DFT results

1. C5H7Cl2N5 (Pnma, no. 62): HSE06+D3 lattice parameter along the a axis 13.38 Å, b-axis length 6.500 Å, unit-cell parameter c 9.443 Å, calculated density 1.683 g/cc, average nearest-neighbor distance ⟨d_NN⟩ 1.210 Å [expt.: a = 13.441, b = 6.477, c = 9.368 Å (150 K, diffraction, on the paper's own axes)]
2. Ga3Se2S (P3m1): HSE06+D3 computed band gap 2.00 eV
3. NaGaAs (C2/m): DFT-r2SCAN average volume per atom 23.1 A^3/atom
4. Ta2GaC (P6_3/mmc, no. 194), pressure: 15 GPa: DFT-r2SCAN average volume per atom 13.3 A^3/atom